Crystal	Space group	System	Functional	Remark	Result	lab value
Cs2RbTaO8	I-42m	-	MACE-MPA-0 (machine-learned potential)	-	K0 34 GPa	-
RuNi3Si2	P-3m1	-	WC	-	average DOS within approximately ±0.2 eV of the Fermi level 0.592 states/eV per atom	-
Ni6BSi2	P-62m	+1.6% uniaxial strain along [0001]	PBEsol	-	mean strain normal to the load axis -0.620 %	-
AlBN₂	#156	-	PET-OMat-S (machine-learned potential)	-	volume per atom 8.3 Å^3/atom	-
half-Heusler MnPtSn	#216	pressure: 3 GPa	PBE	-	average DOS within approximately ±0.2 eV of the Fermi level 0.626 states/eV per atom; average electron speed at the Fermi level 5.141 10⁵ m/s; spin polarization near the Fermi level -23.10 %; largest on-site spin moment 3.666 Bohr magnetons	MnPtSn (cubic half-Heusler, F-43m) at ambient pressure: ordered moment 3.52 μB (for Mn, 2 K, powder neutron diffraction)
BaY2Zr	P-6m2	-	PBEsol	-	calculated band gap 0.00 eV	-
CdSO₃	#11	in the unit cell of PbSO₃	PBEsol	-	lowest zone-center optical phonon frequency (negative if imaginary) -70.14 cm-1	-
Al₂Rh	#123	shear strain of +4.5% between the [100] and [001] directions	PBE	-	mean NN distance 2.517 Å; shortest Al–neighbor distance in the first coordination shell 2.499 Å; longest center-to-vertex distance in the Al coordination polyhedron 3.016 Å	-
CoFe	#187	ε_biax = -1.5% in the (0001) plane	SevenNet-l3i5 (machine-learned potential)	-	lowest zone-center optical phonon frequency (negative if imaginary) 134.2 cm-1	-
Sr₂ZrRuO₆	#12	uniaxial strain ∥ [100]: -0.75%	PBEsol	-	volume per atom 12.8 Å^3/atom	-
CdS	#186	-	LDA	-	calculated band gap 0.87 eV	CdS (sphalerite, F-43m): band gap 2.42 eV (298 K)
ZnHgSeTe	#25	-	PBEsol	-	heat of formation -0.34 eV/atom	-
CdTe	P6422	-2% uniaxial strain along [0001]	Stillinger-Weber (force field)	-	strain energy per atom 1.015 meV per atom; axial stress under uniaxial loading (tensile positive) -0.494 GPa	-
Cu₆AlGe	#25	ε_biax = -2% in the (100) plane	SevenNet-l3i5 (machine-learned potential)	-	strain energy per atom 5.443 meV per atom; average in-plane stress (tensile positive) -3.633 GPa	-
SrMnO₃	#140	-	PBEsol	-	density ρ 5.889 g/cc; mean NN distance 2.037 Å; a 5.335 Å; unit-cell edge length c 7.550 Å; mean Sr-site bond distance (CN = 8) 2.653 Å	-
CdCu₃O₄	#156	-	AM05	-	volume per atom 12.3 Å^3/atom	-
ordered MnS₀.₅Se₀.₅	#156	ε_biax = -0.8% in the (101̄0) plane	PET-OMat-S (machine-learned potential)	not the ground state	volume per atom 24.1 Å^3/atom	-
Ga₂AlP₃	#8	Cm configuration, 44% heteroatomic pairs	LDA	-	heat of formation -0.47 eV/atom	-
Zr₂FeCo₃	#166	-	PBE	-	heat of formation -0.32 eV/atom	-
TaWCN	#31	-	PET-MAD-S 1.6 (machine-learned potential)	without LO-TO splitting	highest Γ-point phonon frequency 706 cm-1	-
TiC₂O₆	#21	-	PBE	-	volume per atom 11.6 Å^3/atom	-
ordered NiGe₀.₅Si₀.₅	#11	-	PBE	-	volume per atom 13.0 Å^3/atom	-
rock-salt TiN	#225	-	PBE	-	K0 277 GPa	bulk modulus 277 GPa
MgHgF₃	#221	-	LDA	-	average DOS within approximately ±0.2 eV of the Fermi level 0.414 states/eV per atom	-
BiGaPAs	#156	-	PBEsol	-	heat of formation 0.02 eV/atom	-
ZnPtAs₂	#160	-	PBEsol	-	average DOS within approximately ±0.2 eV of the Fermi level 0.497 states/eV per atom; average electron speed at the Fermi level 6.040 10⁵ m/s	-
ordered In₀.₈Al₀.₂P	#160	uniaxially strained by +2% along [0001], zero transverse strain	PBEsol	-	mean NN distance 2.502 Å; shortest P–neighbor distance in the first coordination shell 2.385 Å; longest center-to-vertex distance in the P coordination polyhedron 2.588 Å	-
ordered VSe₀.₅Te₁.₅	#164	in the unit cell of W₂SeTe₃	PBE+D3(BJ)	-	average DOS within approximately ±0.4 eV of the Fermi level 0.605 states/eV per atom; spin polarization near the Fermi level -21.44 %; largest on-site spin moment 0.784 Bohr magnetons	-
ordered Ru₂Ge₀.₅Si₀.₅	#187	-	PBE	-	volume per atom 13.8 Å^3/atom	-
Al2SeS	-	sheet	LDA	-	ionization potential (IP) 6.06 eV	-
Cu₂PbSnTe₄	#82	ε_biax = +1.6% in the (100) plane	PBEsol	-	average DOS within approximately ±0.2 eV of the Fermi level 0.467 states/eV per atom; strain energy per atom 1.085 meV per atom; average in-plane stress (tensile positive) 0.361 GPa	-
Pb3TiF10	Pmmm	-	PET-MAD-S 1.6 (machine-learned potential)	-	heat of formation -2.86 eV/atom	-